Calculated properties

## In7Zn2 [P-31m]
PET-OMat-S (machine-learned potential) results
volume: 25.4 Å³ per atom

## cuprite (cuprous oxide)
PBEsol results
volume: 12.5 Å³ per atom
experiment: volume 12.96 Å³/atom (diffraction)

## In4PAsSb2 [R3m]
LDA results
volume: 29.9 Å³ per atom

## TiTaWAl [P4mm]
r²SCAN results
volume: 16.4 Å³ per atom

## B4 magnesium selenide, +1.5% uniaxial strain along [1-100]
LDA results
volume: 25.4 Å³ per atom

## ordered Sn0.5Ge0.5O2 [I4_1md]
optB88-vdW results
volume: 11.1 Å³ per atom

## cadmium diarsenide [I4_122]
r²SCAN results
volume: 25.4 Å³ per atom

## cadmium pyroniobate [Fd-3m]
r²SCAN results
volume: 12.7 Å³ per atom
experiment: volume 12.67 Å³/atom (diffraction)

## Li2La4Pd3Pt3 [I4/mmm]
PBEsol results
volume: 20.4 Å³ per atom

## ScBi2SbS6 [P1], +1.2% uniaxial strain along [001]
r²SCAN results
volume: 26.6 Å³ per atom

## zinc oxide [R3m]
PBEsol results
volume: 11.8 Å³ per atom
experiment: ZnO (P63mc): volume 11.90 Å³/atom (298 K, diffraction)

## InAl3N4 [Amm2], -1.5% biaxial strain in the (001) plane
r²SCAN results
volume: 11.5 Å³ per atom

## Al4As3Sb [Amm2]
PET-MAD-S 1.6 (machine-learned potential) results
volume: 24.5 Å³ per atom

## LuWO4 [P2/c], at 5 GPa
HSE06 results
volume: 11.5 Å³ per atom

## B2 cobalt aluminide, +2% biaxial strain in the (111) plane
PBEsol results
volume: 11.6 Å³ per atom

## Rb2Na2ZrS3Se [P1]
r²SCAN results
volume: 35.7 Å³ per atom

## AuPt2Sn [P4/mmm]
r²SCAN+rVV10 results
volume: 16.8 Å³ per atom

## TiNb2Si2 [P4/mbm]
PET-MAD-S 1.6 (machine-learned potential) results
volume: 15.6 Å³ per atom

## InAl4P3As2 [I-4m2]
HSE06 results
volume: 22.4 Å³ per atom

## Hf2RuCu [Fm-3m]
PET-OMat-S (machine-learned potential) results
volume: 17.1 Å³ per atom

## AuBO2 [Fmmm]
HSE12s results
volume: 14.3 Å³ per atom

## NiCu2In [P4/mmm]
PBEsol results
volume: 13.2 Å³ per atom

## V2MoS5Te [P3m1]
HSE06+D3(BJ) results
volume: 17.4 Å³ per atom

## NiAs-type aluminum arsenide, +2.4% biaxial strain in the (0001) plane
r²SCAN-L results
volume: 18.8 Å³ per atom
experiment: unstrained AlAs (F-43m): volume 22.67 Å³/atom (diffraction)

## Y2HfN3 [P-3m1]
r²SCAN+SOC results
volume: 13.4 Å³ per atom

## AsCl2Br [P1], at 2 GPa
rVV10 results
volume: 26.7 Å³ per atom

## MgY3C [Pm-3m], +2% uniaxial strain along [110]
r²SCAN-L results
volume: 24.8 Å³ per atom

## Ti5In [P-62m], -1% biaxial strain in the (0001) plane
PBEsol results
volume: 17.1 Å³ per atom

## lanthanum lutetium oxide [R-3]
optPBE-vdW results
volume: 15.9 Å³ per atom

## Cd4BeTe5 [R3m], +2% uniaxial strain along [0001]
PBEsol results
volume: 31.9 Å³ per atom

## Zr3In [P6_3/mmc]
HSE12s results
volume: 22.5 Å³ per atom
experiment: Zr3In (Pm-3m): volume 22.18 Å³/atom (diffraction)

## AuIn [C2/m]
PBEsol results
volume: 21.7 Å³ per atom